Simulation summary

At the hybrid DFT (HSE06) level, a free-standing 2D crystal of Hf4TiSnS12 (P-1, #2) (number of layers: 2) shows a calculated band-gap energy of 1.37 eV.

At the HSE06@PBE level, the (11-20) surface of SnGeSe2 (R3m) (4.1 Å film) shows a calculated band-gap energy of 1.62 eV.

At the hybrid DFT (HSE06) level, a free-standing 2D crystal of SnPbGe6S3Se5 shows a calculated band-gap energy of 1.52 eV.

According to DFT-PBEsol, the (111) facet of antifluorite potassium telluride (film 19.0 angstroms in thickness) has a calculated band-gap energy of 2.04 eV.

According to DFT (r2SCAN), the (100) facet of ordered Ta0.8Nb0.2C (C2/m, #12) (film 4.6 angstroms in thickness) has a calculated band-gap energy of 0.00 eV.

At the rev-vdW-DF2 level, a free-standing 2D crystal of ordered GeS0.5Se0.5 (P21/m, #11) (number of layers: 2) shows a calculated band-gap energy of 1.13 eV. When bulk GeS0.5Se0.5 (alloy, Pnma) is measured, the band gap is 1.38 eV (polarised absorption and photoreflectance).

According to PBE0, GaAlS3 (Cm, #8) has a calculated band-gap energy of 3.03 eV.

According to r2SCAN+rVV10, a free-standing 2D crystal of rhombohedral bismuth selenide (number of layers: 2) has a calculated band-gap energy of 0.73 eV. As measured, Bi2Se3 (tetradymite-type layered, R-3m) has an optical gap of 0.52 eV (few layers, film, 6 layers, optical absorption).